We ran PET-MAD-S 1.6 (machine-learned potential) on V2WCN2 (space group P3m1, trigonal) (remark: without LO-TO splitting) and found that its highest zone-center phonon frequency is 696 cm⁻¹.
We ran DFT-PBE on rock salt titanium(IV) carbide and found that its density of states within about 0.4 eV of the Fermi level is 0.165 states/eV per atom, its Drude plasma energy (mean over directions) is 3.584 eV and its resistivity times mean free path, ρλ (mean over directions) is 23.38 10⁻¹⁶ Ω m².
We ran DFT-PBEsol on KLiTe (space group P4/nmm) (+2% uniaxial strain along [001], other dimensions held) and found that its mean distance to the nearest neighbour is 3.081 Å, its shortest distance from Li to its first shell of neighbours is 2.852 Å and its longest distance from Li to its first shell of neighbours is 2.852 Å.
We ran DFT-PBEsol on ordered LiI$_{0.875}$Cl$_{0.125}$ (space group Fm-3m, no. 225) and found that its highest zone-centre vibration of the computed cell is 340.4 cm⁻¹, its Poisson's ratio (Hill average) is 0.262, its longitudinal speed of sound in a polycrystal is 3.200 km/s, its transverse speed of sound in a polycrystal is 1.816 km/s and its elastic Debye temperature is 206.1 K.
Measurements on SiS2 (Ibam) find a volume of 24.96 Å³/atom (diffraction). When orthorhombic silicon(IV) sulfide (space group Ibam, no. 72) is calculated with r²SCAN+rVV10, the volume is 24.2 Å³ per atom.
We ran revPBE on Ni$_2$B (dinickel boride) (space group I4/mcm, no. 140) and found that its density of states within about 0.2 eV of the Fermi level is 0.613 states/eV per atom.
When Ta$_2$NbN$_3$ (tantalum niobium nitride) (space group R32, no. 155) (+3.6% biaxial strain in the (0001) plane, other dimensions held) is calculated with MACE-MPA-0 (machine-learned potential), the energy relative to the unstrained cell is 78.48 meV/atom and the mean in-plane stress, positive in tension is 29.52 GPa.
When intermetallic HgMgBi (space group P4/nmm, no. 129) is calculated with DFT-PBEsol, the formation energy is -0.14 eV per atom.
Measurements on AlF3 (R-3c) find a volume of 10.90 Å³/atom (diffraction). When α-aluminium trifluoride (space group R-3c, no. 167) is calculated with PET-OMat-S (machine-learned potential), the volume is 11.6 Å³ per atom.
When defect chalcopyrite ZnGa2S4 (space group I-4) is calculated with DFT (LDA), the calculated band gap is 2.28 eV.
We ran DFT-PBEsol on ordered In$_{0.5}$Al$_{0.5}$P$_{0.5}$As$_{0.5}$ (space group P3m1, no. 156) (+1.5% biaxial strain in the (0001) plane) and found that its lattice constant a is 4.137 Å, its lattice constant c is 6.641 Å, its density is 4.178 g/cm³, its mean distance to the nearest neighbour is 2.448 Å, its shortest distance from Al to its first shell of neighbours is 2.371 Å and its longest distance from Al to its first shell of neighbours is 2.507 Å.
We ran DFT-PBE on GaAl2N3 (space group P3m1) and found that its volume is 11.0 Å³ per atom.
We ran DFT (LDA) on ordered In$_{0.5}$Al$_{0.5}$N (space group R3m, no. 160) and found that its mean electron effective mass is 0.14 electron masses.
Measurements on unstrained In (I4/mmm) find a resistivity of 8.37 μΩ cm (293 K, handbook value). We ran DFT-PBEsol on In (space group I4/mmm) (+1.5% biaxial strain in the (001) plane, other dimensions held) and found that its resistivity at 300 K is 9.5 μΩ cm.
We ran DFT-PBEsol on CuAu-ordered GaP$_{0.5}$As$_{0.5}$ and found that its lattice constant a is 3.922 Å, its lattice constant c is 5.549 Å, its density is 4.773 g/cm³, its mean distance to the nearest neighbour is 2.388 Å, its shortest distance from As to its first shell of neighbours is 2.432 Å and its longest distance from As to its first shell of neighbours is 2.432 Å.
When Ga$_2$AlAs$_3$ (gallium aluminum arsenide) (space group P3m1, no. 156) is calculated with PET-OMAD-S (machine-learned potential) (remark: without LO-TO splitting), the highest zone-center phonon frequency is 355 cm⁻¹.